Simulation summary

Calculations on the (331) surface of KNa2Sb [Fm-3m] with r2SCAN+rVV10 yield a surface formation energy of 0.45 J m-2.
Calculations on B2 CdY with r²SCAN yield a crystal density of 6.41 g/cm3, an energy above the convex hull of competing phases of -64 meV per atom, a cohesive energy per atom of 3.00 eV atom⁻¹ and a N(EF) of 0.80 per eV per atom.
With the study of a defect (r2SCAN, against HSE06's band edges, with one trapped carrier's self-interaction removed), we obtain for Cs incorporated on the Sr sublattice (Cs_Sr) in ordered Ba₀.₂₅Sr₀.₇₅O [Pm3̄m] a defect formation energy for a midgap Fermi level, minimized over the allowed atomic chemical potentials of -0.31 eV and a formation energy of the defect on its preferred site (Fermi level at midgap, most favourable chemical potentials) of -0.31 eV.
With r2SCANh, we obtain for N₂NaNb [R3̄m] a formation energy of -0.99 eV atom⁻¹.
With HSE, we obtain for beta-silicon nitride a calculated VBM–CBM gap of 5.78 eV. In the lab, Si3N4 (amorphous) shows a band gap of 5.0 eV (stoichiometric).
Calculations on Ag₂LaSi₂ [I4/mmm] with GGA-PBEsol yield a mean atomic volume of 19.1 A^3/atom. When Ag2LaSi2 (I4/mmm) is measured, the volume is 19.63 Å³/atom (diffraction).
Calculations on B₃BrO₁₀Pb₆ [Pbcm] with r2SCAN+rVV10 yield a shear elastic modulus of 19 GPa and a Young's modulus E of 49 GPa.
With r²SCAN, we obtain for the (111) surface of Mg4ZrN4 [P-1] a surface formation energy of 1.42 J m-2.
With r2SCAN+U, we obtain for a beta-iron(II) molybdate(110) slab [C2/m] an E_ads(H) on an anion of 0.00 eV.
With derived from HSE06, and from the study of doping limits (r2SCAN, against HSE06's band edges), we obtain for argyrodite Cu₈S₆Si a width of the Fermi-level window between the doping limits of 0.63 eV.
With HSE, we obtain for CdGa₄SSb₄ [R3m] a calculated minimum vertical gap between the valence and conduction bands of 0.70 eV and a bandgap calculated with spin–orbit coupling (SOC) of 0.47 eV.
Calculations on CdGe₁₁Ta₁₈ [C2] with r²SCAN yield a formation energy of -0.27 eV atom⁻¹.
Calculations on La₂P₇Ru₁₂ [P6̄] with r²SCAN yield a crystal density of 9.24 g/cm3, an energy above the convex hull of competing phases of -35 meV per atom, a cohesive energy per atom of 5.89 eV atom⁻¹ and a N(EF) of 0.43 per eV per atom.
With HSE, we obtain for Rb2NaSbSe4 [I-42m] a calculated minimum vertical gap between the valence and conduction bands of 2.46 eV.
With HSE, we obtain for CdInSbTe [R3m] a calculated minimum vertical gap between the valence and conduction bands of 0.82 eV and a bandgap calculated with spin–orbit coupling (SOC) of 0.55 eV.
With G0W0 from r2SCAN, we obtain for O₇Te₃Tl₂ [P1̄] a bandgap calculated with G0W0 of 4.36 eV.